1. Ba2FeTaO6 (P4/mmm), +1.2% uniaxial strain along [100]: MACE-MPA-0 (machine-learned potential) (remark: not the ground state) elastic strain energy 1.273 meV atom⁻¹, uniaxial tensile stress (negative in compression) 2.398 GPa
2. cubic BaSnO₃, +1.5% uniaxial strain along [110]: PBE+rVV10L volume 14.6 Å³/atom; vs experiment: unstrained BaSnO3 (Pm-3m): volume = 13.87 Å³/atom (diffraction)
3. wurtzite SiC: DFT-LDA (remark: without LO-TO splitting) highest-frequency Γ mode without LO–TO splitting 847 cm⁻¹; vs experiment: SiC (3-layer polytype, F-43m): highest zone-centre phonon = 795 cm⁻¹ (Raman)
4. Sc2GaIn3N6 (Cm), -1% biaxial strain in the (100) plane: PET-OMat-S+D3(BJ) (machine-learned potential) volume 11.6 Å³/atom
5. tetragonal ZrCd₂ (I4/mmm), +3% biaxial strain in the (001) plane, other dimensions held: DFT-LDA near-Fermi-level density of states (DOS, window half-width ≈ 0.2 eV) 0.691 states/eV per atom, mean Fermi velocity ⟨vF⟩ 4.992 10⁵ m/s
6. hexagonal VNbS₄ (P6̄m2): DFT (PBEsol) magnetic moment 0.15 μB per atom
7. rhombohedral ordered In₀.₅Al₀.₅N (R3̄m), on the lattice of ScAlN2: SCAN calculated electronic band gap 2.95 eV; vs experiment: In0.5Al0.5N (alloy, wurtzite, P63mc): optical gap = 2.56 eV (film, sputtered on sapphire, degenerate n-type 10^20-10^21 cm-3, Burstein-Moss shifted)
8. rhombohedral Rh₃Pb₂Te₂ (R3̄m): r2SCAN meta-GGA (remark: without LO-TO splitting) highest-frequency Γ mode without LO–TO splitting 241 cm⁻¹